Calculations on Mg2Ni3Si Laves phase with DFT-PBE yield a calculated band gap of 0.00 eV.
Calculations on BrEu2P (space group R-3m, no. 166) with r²SCAN+rVV10 yield a calculated band gap of 0.00 eV.
Calculations on LiHfBiO (space group P4/nmm) with DFT-HSE06 yield a calculated band gap of 0.23 eV.
With DFT-r2SCAN, we obtain for Ba2Rh3CuP4 (space group C222) a calculated band gap of 0.00 eV.
With DFT-HSE06, we obtain for BaN2Si (space group C2/c, no. 15) a calculated band gap of 3.35 eV. Experiment gives BaN2Si (Cmce) a band gap of 4.1 eV (powder, diffuse reflectance).
With DFT-HSE06, we obtain for magnesium boron nitride (Mg3BN3) (space group P63/mmc, no. 194) a calculated band gap of 2.53 eV.
Calculations on AgAsS2 (space group Cm, no. 8) with DFT-PBE yield a calculated band gap of 0.23 eV. Measurements on AgAsS2 (phase not stated) find a band gap of 2.08 eV (295 K, indirect, polarization perpendicular to crystal axis, indirect absorption edge).
Calculations on K2Cu3PSe (space group R3m) with DFT-HSE06 yield a calculated band gap of 2.42 eV.
With an optimally tuned hybrid with spin-orbit coupling, we obtain for chalcopyrite copper aluminum disulfide a calculated band gap of 3.54 eV. When CuAlS2 (I-42d) is measured, the band gap is 3.49 eV (chalcopyrite, direct).
Calculations on titanium dioxide (TiO2) (space group I4/mmm, no. 139) with DFT-HSE06 yield a calculated band gap of 3.12 eV. When TiO2 (phase not stated) is measured, the band gap is 3.03 eV (0 K, direct).
Calculations on Br3LiPb (space group Pnma, no. 62) with DFT-HSE06 yield a calculated band gap of 3.96 eV.
Calculations on F7InRbTl3 (space group P1, no. 1) with an optimally tuned hybrid with spin-orbit coupling yield a calculated band gap of 6.74 eV.